Computed values

[MEAM (force field)] Mg4Ca3 (I4/mmm) (remark: doubtful: it relaxed to a cell whose proportions differ from the given one's by over 8%): volume = 29.8 Å3/atom
[DFT-r2SCAN] ordered Cs0.5Rb0.5NaCdO2 (C2): volume = 18.6 Å3/atom
[MEAM (force field)] Cu3Au-type Pt3Ti: volume = 15.3 Å3/atom; vs lab value: volume 14.80 Å³/atom (diffraction)
[DFT-PBEsol] Mn2ScC2 (Fddd): volume = 10.4 Å3/atom
[DFT-PBEsol] ordered In0.2Ga0.8As0.8Sb0.2 (Imm2): volume = 24.9 Å3/atom
[SevenNet-0 (machine-learned potential)] InNi2CoSb (P-6m2): volume = 15.7 Å3/atom
[DFT-PBEsol] Hf6C3O2 (C2/m): volume = 12.9 Å3/atom
[DFT-r2SCAN] MgZn4Cd3S2Se2Te4 (P1): volume = 27.3 Å3/atom
[DFT-PBEsol] Sn2GePb (C2/m): volume = 33.1 Å3/atom
[r2SCAN+rVV10] CuCs5Sb2 (R-3m): volume = 43.1 Å3/atom
[DFT-PBEsol] Ge2PN3 (P21): volume = 12.0 Å3/atom
[MACE-MPA-0 (machine-learned potential)] Pd4Cu3In2 (C2/m): volume = 15.4 Å3/atom